Calculated properties

r2SCAN predicts that Ge-site Ti in alpha-cristobalite germanium dioxide (1 of 8 replaced) has a theoretical widest gap near the Fermi level of 4.338 eV and a theoretical gap between filled and empty levels of 4.338 eV. In the lab, undoped GeO2 (rutile, P42/mnm) shows a band gap of 4.68 eV (10 K, optical absorption).
r²SCAN+rVV10 predicts that Sn-site Al in SnGeSe₃ [P3̄1m] (1 of 6 replaced) has a density of states within about 0.4 eV of the Fermi level of 0.295 states/eV per atom.
PBEsol gives Mo₂W₂Cr₂VTa [P4̄m2] a theoretical band gap of 0.00 eV.
HSE03 gives Ni₄Pt₃PdFe₆ [P1] a theoretical band gap of 0.00 eV.
TM gives HfGeSi₂O₈ [Cmm2] a mean electron effective mass of 0.48 electron masses.
r2SCAN predicts that I substituting for Cl (site 2 of 4) in Sc5CCl8 [C2/m] (1 in 16) has a density of states within about 0.4 eV of the Fermi level of 0.343 states/eV per atom.
r2SCAN gives the neutral Cu vacancy (site 4 of 4) in Cu₇Pt₃ [P1̄] (calculated in a cell of 30 atoms) a density of states within about 0.4 eV of the Fermi level of 0.484 states/eV per atom.
MACE-MPA-0 (machine-learned potential) gives the (100) facet of RhBaGe₃ [I4mm] (9.0 Å thick film) a surface energy of 0.66 J/m².